{"formula": "2H-TaS2", "sg": "P63/mmc, No. 194", "case": "wavelength: 500, thickness: 10", "xc": "r²SCAN, from the optical spectrum", "plasma energy of the free electrons [eV]": 3.00, "measured": "plasma energy = 2.98 eV (single crystal, in the basal plane, in-plane reflectivity)"}
{"formula": "NiAu3", "sg": "P4/mmm, No. 123", "xc": "r²SCAN+rVV10", "volume [Å³/atom]": 15.5}
{"formula": "CdSnSbAs", "sg": "Cc, No. 9", "xc": "r²SCAN+rVV10", "remark": "only rough, in a semimetal", "ratio of the second-greatest to the greatest of the three principal plasma energies": 0.73}
{"formula": "Mn2Sn3O8", "sg": "C2/m", "xc": "r²SCAN+U", "net moment [μB/atom]": 0.00}
{"formula": "Zr3ZnO", "sg": "Cmcm", "xc": "isotropic Eliashberg theory in r²SCAN", "superconducting temperature by isotropic Eliashberg theory in r2SCAN [K]": 1.3}
{"formula": "Hf3AlC2 MAX phase", "xc": "r²SCAN+rVV10", "shear modulus [GPa]": 134, "Young's modulus [GPa]": 316}
{"formula": "Cu2ZnSiTe4", "sg": "I-4", "xc": "HSEsol", "computed band gap [eV]": 1.36, "measured": "Cu2ZnSiTe4 (tetragonal, I-42m): band gap = 1.47 eV"}
{"formula": "MgAlO(BO3)", "sg": "Ccc2, No. 37", "xc": "r2SCAN meta-GGA", "density [g/cm³]": 2.70, "energy above competing phases [meV/atom]": 93, "cohesive energy [eV/atom]": 6.20, "measured": "MgAlO(BO3) (sinhalite, Pnma): density = 3.5 g/cm³"}
{"formula": "Sr3Ge2B6O16", "sg": "P-1, No. 2", "xc": "r2SCAN meta-GGA", "density [g/cm³]": 4.10, "energy above competing phases [meV/atom]": -8, "cohesive energy [eV/atom]": 6.24}
{"formula": "Li2SrGeTe4", "sg": "I-42m, No. 121", "xc": "AMSET without the carriers' screening of phonons (r²SCAN's bands fitted to HSE06's, with spin-orbit coupling)", "mobility of holes at 600 K by AMSET [cm²/(V s)]": 16, "peak power factor with holes at 600 K by AMSET [μW/(cm K²)]": 3.9, "Seebeck coefficient with 10¹⁹ holes per cm³ at 600 K by AMSET [μV/K]": 311, "peak figure of merit with holes at 600 K for an assumed lattice": 0.20, "mobility of holes at 600 K by AMSET along the second-best axis [cm²/(V s)]": 20, "rate at which polar phonons scatter holes in the pure crystal at 600 K [per ps]": 195.8}
{"formula": "BaIr2In5(010) surface", "sg": "Immm, No. 71", "xc": "r2SCAN meta-GGA", "surface energy [J/m2]": 0.83}
{"formula": "Ag6Si2O7", "sg": "P2/c", "case": "(100) surface", "xc": "r2SCAN meta-GGA", "surface energy [J/m2]": 0.49}
{"formula": "Ti4MoCo3", "sg": "P4/mmm", "xc": "r2SCAN meta-GGA", "shear modulus [GPa]": 87, "Young's modulus [GPa]": 222}
{"formula": "Ho2RuZn3", "sg": "R-3m", "case": "(21-31) surface", "xc": "r2SCAN meta-GGA", "surface energy [J/m2]": 1.36}
{"formula": "BaCa6Mg6", "sg": "R3m, No. 160", "xc": "r2SCAN meta-GGA", "density [g/cm³]": 1.99, "energy above competing phases [meV/atom]": 45, "cohesive energy [eV/atom]": 1.96, "states at Fermi level [per eV per atom]": 0.81}
{"formula": "Zr2RhAl3", "sg": "R-3m", "case": "(21-31) surface", "xc": "r2SCAN meta-GGA", "work function [eV]": 3.88}
{"formula": "Rb2HgAsBr6(211) surface", "sg": "Fm-3m, No. 225", "xc": "r2SCAN meta-GGA", "surface energy [J/m2]": 0.06}
{"formula": "GdTaB4", "sg": "Pbam", "case": "(110) surface", "xc": "r2SCAN meta-GGA", "surface energy [J/m2]": 2.48}
{"formula": "Li2Al2CrSbO8", "sg": "Cm, No. 8", "xc": "r²SCAN+U", "remark": "without LO-TO splitting", "top optical phonon [cm-1]": 838}
{"formula": "Ca7Tl3N2", "sg": "Cmmm, No. 65", "xc": "r2SCAN meta-GGA", "bulk modulus [GPa]": 47}
{"formula": "Lu5Ge3", "sg": "P63/mcm, No. 193", "xc": "r2SCAN meta-GGA", "net moment [μB/atom]": 0.00}
{"formula": "ScRuGe(0001) surface", "sg": "P-62m, No. 189", "xc": "r2SCAN meta-GGA", "surface energy [J/m2]": 2.00}
{"formula": "Y4AsTe3", "sg": "Cmmm, No. 65", "xc": "r2SCAN meta-GGA", "product of λ and the phonons' mean square energy in r2SCAN [meV²]": 73, "logarithmic mean energy of the phonons that couple in r2SCAN [meV]": 12.3}
{"formula": "BaCuO2", "sg": "P4/mmm, No. 123", "xc": "r²SCAN+U", "bulk modulus [GPa]": 111, "measured": "BaCuO2 (Im-3m): bulk modulus = 114 GPa"}